Calculated properties

r2SCAN run on NiAl [R-3m], (10-10) surface, 4.7 Å film finished: work function φ = 4.38 eV; vs experimental value: NiAl (CsCl structure (B2), Pm-3m): work function = 4.81 eV ((110) face, photoemission low-energy cutoff)
WC run on CuPt-ordered In2SbAs [R3m] finished: formation energy from the elements = -0.13 eV per atom
HSE06 run on monoclinic Sb4Se3STe2 [Pm, #6] finished: calculated electronic band gap = 0.61 eV
PBE run on tetragonal LaCu2Ge2 [I4/mmm, #139], ruthenium dopant on a copper site (RuCu), 1 out of 10 finished: density of electronic states g(E) within roughly 0.4 eV on either side of the Fermi level = 0.369 states/eV per atom
r2SCAN run on trigonal Ta2N [P-3m1, #164] finished: calculated electronic band gap = 0.00 eV; vs experimental value: Ta2N (hexagonal, P63/mmc): band gap = 0 eV (metallic, no gap)
PBEsol run on tetragonal ThPd2Si2(100) surface [I4/mmm, #139], 10.4 Å thick finished: density of electronic states g(E) within roughly 0.2 eV on either side of the Fermi level = 0.692 states/eV per atom
PBE run on InAlAsP [P3m1], neutral P interstitial, 36-atom cell, from the pure elements finished: ΔEf = 2.47 eV
PBE+rVV10L run on monoclinic Ga4TeSe3 [P2/m, #10] finished: calculated electronic band gap = 0.50 eV
LDA run on cubic TiFe(110) surface [Pm-3m, #221], 4.1 Å thick (remark: doubtful: it includes the strain energy of another functional's geometry) finished: γ_surf = 2.80 J m⁻²
MACE-MPA-0 (machine-learned potential) run on tetragonal Zr2SnGeO8 [I-42m, #121] finished: mean atomic volume = 11.3 Å³/atom
PBE run on rhombohedral GaAl4As5 [R3m, #160] finished: formation energy from the elements = -0.46 eV per atom
r2SCAN run on LaRu2P2 [I4/mmm] finished: a = 4.025 Å, c-axis length = 10.96 Å; vs experimental value: a = 4.025, c = 10.662 Å (ThCr2Si2-type tetragonal, powder X-ray diffraction)
PBEsol run on orthorhombic TaTi3Si4 [Pmmm, #47], neutral silicon vacancy defect (VSi) (site 2 of 2), 32-atom supercell, referenced to the pure elements (remark: doubtful: it includes the strain energy of another functional's geometry) finished: ΔEf = 2.53 eV
PBE0 run on orthorhombic CaAgPO4 [Cmcm, #63], mercury dopant on a silver site (HgAg), 1 out of 4 finished: calculated maximum bandgap in the neighbourhood of the Fermi energy = 1.907 eV, calculated electronic gap between occupied and empty levels = 0.000 eV
rev-vdW-DF2 run on trigonal CoSO [P3m1, #156], freestanding sheet, 1-layer (remark: doubtful) finished: density of electronic states g(E) within roughly 0.2 eV on either side of the Fermi level = 0.955 states/eV per atom
PBE run on TiZrPTe2, neutral Ti vacancy in a sheet, 35-atom cell finished: density of electronic states g(E) within roughly 0.4 eV on either side of the Fermi level = 0.514 states/eV per atom